Computed values

formula; space group; system; method; remark; result; observed
GaP (gallium(III) phosphide); P-6m2, #187; -; r2SCAN; -; cell volume per atom 17.6 Å³/atom; GaP (F-43m): volume 20.24 Å³/atom (diffraction)
m-hafnium dioxide; -; +3% uniaxial deformation along [100]; PBE; -; mean transverse strain ε_trans -0.789 %; -
GeSc2Te4; Cmme, #67; -; PET-OMat-S (machine-learned potential); -; bulk modulus B 46 GPa; -
Ni6FeMn; P4/mmm, #123; -; PBEsol; -; "N(EF) 0.768 states/eV per atom; spin polarization near the Fermi level -40.26 %; largest local magnetic moment (spin contribution) 3.132 μB"; -
AlGa2In3N6; Cm, #8; -; GFN1-xTB (tight binding); -; lowest zone-center optical phonon frequency (negative if imaginary) 65.00 1/cm; -
HCrO2; Pnma, #62; -; LDA; -; calculated VBM–CBM gap 0.94 eV; HCrO2 (phase not stated): optical gap 3.0 eV (n-type inner layer of passive film on Cr, pH 8.5 buffer, photocurrent spectroscopy)
PtSnS4; P3m1, #156; -2.4% strain along [11-20], no Poisson relaxation; PBE+D3(BJ); -; "⟨dNN⟩ 2.465 angstrom; shortest S–neighbor distance in the first coordination shell 2.383 angstrom; d_max from S to its first coordination shell 2.567 angstrom"; -
alpha-manganese monosulfide; Fm-3m, #225; -; PET-OMat-S (machine-learned potential); not the ground state; cell volume per atom 15.4 Å³/atom; volume 17.82 Å³/atom (diffraction)
Pb2ScTaO6; Amm2; -; r2SCAN; -; bulk modulus B 117 GPa; -
BaAgF3; Pm-3m, #221; -; PBEsol; doubtful: the gap is so narrow that the bands may be crossed or inverted; calculated lowest direct bandgap 2.124 eV; -
VHf2N3; P2_1/m, #11; ferromagnetic order; PBEsol; -; cell volume per atom 10.5 Å³/atom; -
CuBiF4; Cmmm; -; PBEsol; -; largest local magnetic moment (spin contribution) 0.078 μB; -
SnCO4; Cc, #9; -; HSE06@PBE; -; calculated lowest direct bandgap 4.278 eV; -
wurtzite ZnO; P63mc; +1.6% uniaxial strain along [1-100]; r2SCAN+D3(BJ)-ATM; -; calculated lowest direct bandgap 1.225 eV; unstrained ZnO (adamantine, P63mc): band gap 3.3 eV (300 K)
AlGaYN3; Cm, #8; -; PET-MAD-S 1.6+D3(BJ) (machine-learned potential); -; ΔEf -1.40 eV/atom; -
erniggliite (Tl2As2SnS6); -; -; HSE06; -; calculated lowest direct bandgap 1.875 eV; optical gap 1.68 eV (at an unstated temperature, by diffuse reflectance)